Calculations on the neutral point defect H$_{i}$ in 1T-titanium ditelluride [P$\bar{3}$m1] (27-atom supercell, Te-rich conditions) with rev-vdW-DF2 yield a ΔE$_{f}$ of 0.65 eV.
With r2SCAN, we obtain for a (11$\bar{2}$0) slab of InGaNSb [P3m1] (slab thickness = 7.8 Å) (remark: doubtful: it includes the strain energy of another functional's geometry) a surface energy of 0.18 J/m2.
Calculations on the neutral point defect V$_{Mo}$ (site 1 of 3) in WMo$_{3}$S$_{8}$ [Pmm2] (24-atom host supercell, chemical potentials taken from the elemental phases) with r2SCAN+D3(BJ)-ATM (remark: doubtful) yield a ΔE$_{f}$ of 7.14 eV.
Calculations on a 2D sheet of In$_{2}$TeS with PBE (remark: doubtful) yield a valence band maximum below the vacuum level of 5.67 eV.
Calculations on HfVO$_{4}$ [I$\bar{4}$m2] with AM05 yield a maximum local spin moment of 0.993 μB.
Calculations on the neutral point defect Zn$_{Cd}$ (site 3 of 3) in CdZnS$_{2}$ [P3m1] (36-atom host supercell, chemical potentials taken from the elemental phases) with PET-OMat-S (machine-learned potential) yield a ΔE$_{f}$ of -0.43 eV.
With PBE, we obtain for a neutral Hf vacancy (site 1 of 3) in Hf3Ti2NbN6 [Pm] (24-atom cell, from the pure elements) a ΔE$_{f}$ of 3.98 eV.
Calculations on thortveitite-type yttrium pyrosilicate with PBEsol yield a shortest interatomic distance of 1.630 Å.
Calculations on 9R-ZnS [R3m] with optB88-vdW (remark: doubtful: it includes the strain energy of another functional's geometry) yield a ΔH$_{f}$ of -0.92 eV/atom. Experimentally, ZnS (F-43m) has a formation enthalpy of -206 kJ/mol (298 K, thermochemical tables).
With PBEsol, we obtain for the (111) surface of fluorite-type CoSi2 [Fm-3m] (9.3 Å film) a workfunction of 5.23 eV. When CoSi2 (Fm-3m) is measured, the work function is 4.55 eV (polycrystal).
Calculations on the point defect Ge$_{Si}$ (10-fold site) in CoNiSi$_{4}$ [R$\bar{3}$m] (substituted fraction x = 1/16) with PBE yield a density of states within about 0.4 eV of the Fermi energy of 0.217 states/eV per atom.
Calculations on HfGeSn$_{2}$O$_{8}$ [Immm] with PBEsol yield a calculated E$_{gap}$ of 1.17 eV.
Calculations on the neutral point defect V$_{Zr}$ in ZrTa$_{2}$C$_{3}$ [Immm] (periodic cell with 30 atoms) with PBE yield a density of states within about 0.4 eV of the Fermi energy of 0.254 states/eV per atom.
Calculations on In$_{2}$AlP$_{2}$Sb [Imm2] with PBE yield a hole conductivity effective mass (directional harmonic mean) of 0.116 m_e.
With LDA, we obtain for 3C-silicon carbide [F$\bar{4}$3m] a bulk elastic modulus of 228 GPa. Experimentally, it has a bulk modulus of 227 GPa (3C, Raman).
Calculations on YTh$_{3}$P$_{7}$Cl [Cm] (far configuration) with r2SCAN yield a density of states within about 0.4 eV of the Fermi energy of 0.199 states/eV per atom.
With revPBE, we obtain for MgZnO2 [P3m1] a calculated direct gap E$_{g}$,dir of 1.840 eV. As measured, MgZnO2 (alloy, P63mc) has a band gap of 4.5 eV (film).
Calculations on a 2D sheet of W$_{2}$MoS$_{5}$Se [Cm] (2-layer stack) with PBE+D3(BJ) yield a cleaving energy of 0.57 J/m2.
Calculations on a (001) slab of rocksalt cadmium oxide (slab thickness = 9.4 Å) with PBE (remark: doubtful: it includes the strain energy of another functional's geometry) yield a surface energy of 0.46 J/m2. Experiment gives CdO (Fm-3m) a mean surface energy of 0.5 J/m² (rough surface enthalpy from heat of dissolution of powder, heat of solution calorimetry).
Calculations on a (100) slab of LaCuOS (lanthanum copper oxysulfide) [P4/nmm] (slab thickness = 6.0 Å) with PBE yield a surface energy of 0.74 J/m2.
With rev-vdW-DF2, we obtain for a (11$\bar{2}$0) slab of HfTaCN [R3m] (slab thickness = 4.7 Å) a density of states within about 0.2 eV of the Fermi energy of 0.521 states/eV per atom.
With PBEsol, we obtain for a (11$\bar{2}$0) slab of Si$_{2}$GeSn [P3m1] (H-passivated thin film, t = 4.0 Å) a distance between the slab's top and bottom atomic planes, not counting H of 2.172 Å and a minimum interatomic distance excluding H atoms of 2.340 Å.
Calculations on CsSnI$_{2}$Cl [P4/mmm] with PBEsol (remark: doubtful: the gap is so narrow that the bands may be crossed or inverted) yield a calculated E$_{gap}$ of 0.12 eV.
With PET-MAD-S 1.6 (machine-learned potential), we obtain for the point defect P$_{Si}$ (site 8 of 10) in Sn$_{2}$GeSi$_{5}$ [Cm] (substituted fraction x = 1/30) a substitution energy of 0.38 eV.
Calculations on Mg substituting for Al (site 3 of 5) in GaAl5N6 [P3m1] (1 in 20) with MACE-MPA-0 (machine-learned potential) yield a substitution energy of 1.79 eV.
Calculations on a (010) slab of PdNiGe$_{2}$ [P2$_{1}$/m] (slab thickness = 7.0 Å) with BLYP yield a workfunction of 4.17 eV.
With PBE, we obtain for the point defect Sb$_{W}$ in WMoS$_{4}$ [P$\bar{6}$m2] (substituted fraction x = 1/4) a calculated maximum gap around the Fermi energy of 0.386 eV and a calculated energy gap between occupied and unoccupied states of 0.000 eV. In experiments on undoped WMoS4 (alloy, P63/mmc), the band gap is 1.4 eV (photoluminescence at ambient conditions).
With mBJ, we obtain for the neutral point defect As$_{P}$ in Al$_{4}$PAs$_{2}$Sb [P$\bar{4}$2m] (periodic cell with 64 atoms) a calculated maximum gap around the Fermi energy of 1.347 eV and a calculated energy gap between occupied and unoccupied states of 1.347 eV.
Calculations on CsRbPdBrCl$_{5}$ [Imm2] with PET-OMAD-S+D3(BJ) (machine-learned potential) yield a volume per atom of 26.2 Å3/atom.
With PBEsol, we obtain for a (101) slab of CuO (cupric oxide) [P4$_{2}$/mmc] (slab thickness = 5.0 Å) a workfunction of 5.62 eV. In the lab, CuO (tenorite, C2/c) shows a work function of 5.3 eV.
With LAK, we obtain for I substituting for Se (next to 1 Pt and 2 Sn) in Sn3PtS6Se2 [P1] (1 in 4) (remark: doubtful: it includes the strain energy of another functional's geometry) a substitution energy of 0.72 eV.
With PET-OMat-S (machine-learned potential), we obtain for P substituting for Si (site 2 of 5) in GeSi5 [Pmma] (1 in 40) a substitution energy of 0.14 eV.